Simulation summary

We ran GGA-PBEsol on CuAu-ordered In0.5Ga0.5P (space group P-4m2) (remark: without LO-TO splitting) and found that its highest phonon wavenumber at q = 0 (without LO–TO splitting) is 337 cm^-1. Experiment gives In0.5Ga0.5P (alloy, F-43m) a highest zone-centre phonon of 372 cm⁻¹ (infrared transmission).